Computed values

Crystal  Symmetry  System  Method  Remark  Result  measured
VCrPt4  No. 47  uniaxial [010] strain of +3%  AM05  -  net moment 0.2 μB per atom  -
VB2  No. 166  fixed WB2 cell  PBEsol+DMFT  -  computed band gap 0.0 eV  unstrained VB2 (P6/mmm): band gap = 0 eV (a metal, no gap)
Sc2InAlN4  No. 166  -  PET-OMAD-S (machine-learned potential)  -  energy of formation -1.3 eV per atom  -
1T-TiTe2  -  uniaxial [1-100] strain of +1%  r2SCAN  -  computed band gap 0.0 eV  unstrained TiTe2 (P-3m1): band gap = 0 eV (metallic, no gap)
LaNb2Ru3  P4/mmm  +0.8% biaxial strain in the (100) plane  r2SCAN  -  density of states within about 0.2 eV of the Fermi level 0.615 states/eV per atom; energy relative to the unstrained cell 2.425 meV/atom; mean in-plane stress, positive in tension 2.688 GPa  -
LaPdSiN  No. 129  -  HSE06  -  bulk modulus 143 GPa  -
CuAl2Se3I  Cm  -  r2SCAN+D3(BJ)  -  mean electron mass 0.21 electron masses  -
Ag2MgSnCl6  R3  -  PET-MAD-S 1.6 (machine-learned potential)  -  bulk modulus 39 GPa  -
HfTaNbIr  F-43m  -  r2SCAN  -  density of states within about 0.2 eV of the Fermi level 0.826 states/eV per atom; mean Fermi velocity 3.447 10⁵ m/s; Drude plasma energy (mean over directions) 4.806 eV; resistivity times mean free path, ρλ (mean over directions) 10.26 10⁻¹⁶ Ω m²  -
Ba2BN2Cl  No. 166  -  r2SCAN  -  energy of formation -1.7 eV per atom  -
Mo6RuCo  Pm-3  on the lattice of V6RuCo  r2SCAN+rVV10  doubtful  density of states within about 0.2 eV of the Fermi level 1.088 states/eV per atom  -
Cu2NiZrO4  No. 10  -  r2SCAN  -  mean distance from the Zr site to its 6 nearest neighbours 2.102 Å  -
CaTlInBrCl3  No. 8  -  LDA  -  computed band gap 3.0 eV  -
LaLu3S4F4  No. 44  -  r2SCAN  -  volume 17 Å³ per atom  -
K4CdAs2  No. 166  -  r2SCAN  without LO-TO splitting  top optical phonon 258 cm⁻¹  -
Hf2RhCu3  P4mm  -  HSE06  -  lowest optical phonon at the zone centre (negative if imaginary) 75.42 cm⁻¹  -
NbPt3  Pm-3m  -0.5% biaxial strain in the (001) plane  r2SCAN  -  density 18.02 g/cm³; mean distance to the nearest neighbour 2.796 Å; shortest distance from Nb to its first shell of neighbours 2.796 Å; longest distance from Nb to its first shell of neighbours 2.811 Å; strain normal to the (001) plane 0.614 %  -
ordered Hg0.5Cd0.5Se  No. 156  -  HSE06  -  energy of formation -0.5 eV per atom  -
Ca3SnSe4  No. 123  -  CHGNet 0.3.0 (machine-learned potential)  -  volume 27 Å³ per atom  -
MgLuPt2Al2  No. 164  -  HSE12s+SOC  -  density of states within about 0.2 eV of the Fermi level 0.370 states/eV per atom  -
HfTaCS  No. 187  -  HSE06  doubtful: it includes the strain energy of another functional's geometry  energy of formation -1.2 eV per atom  -
epsilon-Fe2N-type V2C  -  -  PET-OMAD-S (machine-learned potential)  without LO-TO splitting  top optical phonon 710 cm⁻¹  -
Ag2Zn2AlGaTe6  No. 1  at a pressure of 1.5 GPa  r2SCAN  -  lowest optical phonon at the zone centre (negative if imaginary) 30.99 cm⁻¹  -
Mg2SrS3  No. 164  -  PBEsol  -  energy of formation -1.7 eV per atom  -